Simulation summary

Within r²SCAN, titanium monosilicide (space group P4/mmm, #123) is found to have a mean atomic volume of 14.3 A^3/atom.
When unstrained C12H8O4S4 (C2221) is measured, the volume is 11.22 Å³/atom (293 K, diffraction). Within r2SCAN+D3(BJ)-ATM, C12H8O4S4 (space group C2221) (+2.4% biaxial strain in the (001) plane) is found to have a mean atomic volume of 11.3 A^3/atom.
Experiment gives C2H16B9N (P21) a volume of 8.97 Å³/atom (293 K, diffraction). Within PET-OMat-S+D3(BJ) (machine-learned potential), C2H16B9N (space group P21, #4) is found to have a mean atomic volume of 8.7 A^3/atom.
NiPtAgCuAl4 (space group Pmm2, #25) was studied in PBEsol, where its mean atomic volume equals 14.0 A^3/atom.
Within HSE06, Hf3Ta4N7 (space group C2/m, #12) is found to have a mean atomic volume of 11.1 A^3/atom.
SiH8 (space group I-4m2) (at 1 GPa) was studied in PET-OMAD-S+D3(BJ) (machine-learned potential), where its mean atomic volume equals 8.3 A^3/atom.
Experimentally, C27H22N2O (P-1) at ambient pressure has a volume of 9.21 Å³/atom (110 K, diffraction). Within r2SCAN+D3(BJ), C27H22N2O (space group P-1) (at 1 GPa) is found to have a mean atomic volume of 8.3 A^3/atom.
Within BEEF-vdW, Ti3Mo5 (space group Imm2, #44) is found to have a mean atomic volume of 15.9 A^3/atom.
Ca3ScNSb2 (space group Immm) (+0.5% uniaxial strain along [010]) was studied in PBEsol, where its mean atomic volume equals 23.7 A^3/atom.
Within PBEsol, WCo2Cu (space group I4/mmm, #139) is found to have a mean atomic volume of 11.6 A^3/atom.
InAlSe2 (space group P4/mmm) was studied in PBEsol, where its mean atomic volume equals 22.4 A^3/atom.
Within PBEsol, Nb2InO6 (space group C2/m, #12) (at 8 GPa) is found to have a mean atomic volume of 12.4 A^3/atom.
Ti3InN (space group Pm-3m) was studied in r²SCAN, where its mean atomic volume equals 14.7 A^3/atom.
HfZrTiSe6 (space group Cm) was studied in rev-vdW-DF2, where its mean atomic volume equals 23.8 A^3/atom.
SrSnOSe2 (space group P212121, #19) was studied in PBEsol, where its mean atomic volume equals 25.9 A^3/atom.
CaCd3Se2Te2 (space group P3m1, #156) was studied in WC, where its mean atomic volume equals 32.7 A^3/atom.
Within rev-vdW-DF2, Hf3PtS8 (space group P-3m1, #164) is found to have a mean atomic volume of 21.1 A^3/atom.
Gd2CrO6 (space group I-42m, #121) was studied in PBEsol, where its mean atomic volume equals 13.8 A^3/atom.
Within PET-OMat-S (machine-learned potential), Cs2NaSbO4 (space group I-4) (at 0.5 GPa) is found to have a mean atomic volume of 22.4 A^3/atom.
In the lab, C34H42N6NiS4 (P-1) shows a volume of 10.96 Å³/atom (296 K, diffraction). Within HSE06+D3(BJ), C34H42N6NiS4 (space group P-1, #2) (remark: doubtful: the cell isn't fully relaxed) is found to have a mean atomic volume of 10.0 A^3/atom.
Within LDA, CoNi7 (space group Fm-3m, #225) ((001) in-plane biaxial strain of -1.5%) is found to have a mean atomic volume of 9.9 A^3/atom.
Within HISS, Mg4Sn3 (space group Immm, #71) (at 2 GPa) is found to have a mean atomic volume of 22.4 A^3/atom.
As measured, GaSe (P63mc) has a volume of 24.41 Å³/atom (diffraction). Within HSE06+D3, 4H-gallium selenide is found to have a mean atomic volume of 25.0 A^3/atom.
Within SevenNet-0 (machine-learned potential), W5Rh (space group P4/mmm) is found to have a mean atomic volume of 15.9 A^3/atom.
When AuCu3 (Pm-3m) is measured, the volume is 13.08 Å³/atom (diffraction). Within PBEsol, AuCu3 (space group P4/nmm) is found to have a mean atomic volume of 12.8 A^3/atom.
Mn4Co8ZnIn3 (space group Pm-3m, #221) ((110) in-plane biaxial strain of +0.5%) was studied in r²SCAN (remark: doubtful), where its mean atomic volume equals 13.2 A^3/atom.
Within PET-OMAD-S (machine-learned potential), copper aluminum ditelluride (space group I-42d, #122) ((001) in-plane biaxial strain of +3%) is found to have a mean atomic volume of 27.6 A^3/atom.
Co2WSi3 (space group P-4m2, #115) ((001) in-plane biaxial strain of +1.6%) was studied in HSE06, where its mean atomic volume equals 13.5 A^3/atom.
Within LDA, Cs2H2Te (space group C2/c, #15) ((010) in-plane biaxial strain of -1%) is found to have a mean atomic volume of 31.4 A^3/atom.
Within PBEsol, CdAl4SbAs3Se (space group Pm, #6) ((100) in-plane biaxial strain of +2.25%) is found to have a mean atomic volume of 25.8 A^3/atom.
Sr2NiO3F (space group P4/nmm) was studied in r2SCAN+rVV10, where its mean atomic volume equals 13.1 A^3/atom.
Y2Nb3VGe4 (space group C222, #21) was studied in PET-OMat-S (machine-learned potential), where its mean atomic volume equals 19.2 A^3/atom.